1. IrGe4 (P3121), Au substituting for Ge (site 1 of 3), 1 in 24: r²SCAN density of states within about 0.4 eV of the Fermi level 0.255 states/eV per atom
2. orthorhombic indium vanadate: GGA-PBEsol volume 13.6 Å³/atom; vs experiment: volume = 13.53 Å³/atom (diffraction)
3. zinc telluride, point defect Ga_Zn, 3.7% Ga: DFT-LDA (remark: doubtful) net spin moment of the cell 0.398 μB, largest spin moment on one atom 0.097 μB
4. NbVO5 (#12): DD-r2SCANH calculated widest gap near the Fermi level 4.774 eV, calculated gap between filled and empty levels 4.774 eV
5. Ga2Al2N3P (R3m), Ge substituting for Al (3-fold site), 1 in 8: r²SCAN substitution energy 3.85 eV
6. ordered Cu2Zn0.5Cd0.5O4 (#216): r²SCAN volume 10.8 Å³/atom
7. Ca2CdI6 (#12), point defect V_I^0 (next to 2 Ca and 1 Cd), 27-atom cell: r2SCAN0 (remark: doubtful) calculated widest gap near the Fermi level 1.839 eV
8. ZrFe6P4 (P-6m2), neutral Fe vacancy (4-fold site), 33-atom cell: r²SCAN density of states within about 0.4 eV of the Fermi level 0.658 states/eV per atom
9. zinc-blende ZnSe (F-43m), Ag substituting for Zn, 1 in 16: HSE calculated widest gap near the Fermi level 2.099 eV, calculated gap between filled and empty levels 0.000 eV; vs experiment: undoped ZnSe (F-43m): band gap = 2.8 eV (0 K)
10. MgY2S3 (#164): PET-OMAD-S (machine-learned potential) shear modulus (Hill average) 43.68 GPa, Young's modulus (Hill average) 112.4 GPa, elastic constant C11 135.5 GPa, elastic constant C12 54.03 GPa, elastic constant C13 68.63 GPa, elastic constant C33 136.8 GPa
11. Sc6GaN7 (I4/mmm), C substituting for N (site 1 of 4), 7.14% C: HSE (remark: doubtful: the cell isn't fully relaxed) calculated gap between filled and empty levels 0.000 eV
12. LaRh2B2N (I4/mmm), (100) surface, 3.9 Å film: MS0 electron affinity 3.83 eV
13. Rb2VCl3F (Immm), (100) surface, 8.4 Å film: GGA-PBEsol (remark: not the ground state) electron affinity 2.17 eV
14. Hf5TiC3N3 (P3m1), B substituting for C (site 1 of 3), 1 in 9: r²SCAN lattice constant a 3.223 Å, lattice constant c 15.73 Å, mean distance from the doped site to its 6 nearest neighbours 2.275 Å, change in volume per atom 0.681 %
15. Pt3Ge2 (#63), point defect Ta_Ge (7-fold site), 1 in 12: GGA-PBEsol substitution energy 0.66 eV
16. Zr3NbTe8 (R-3m), Sb substituting for Nb, 1 in 4: HSE06+D3(BJ) substitution energy 1.72 eV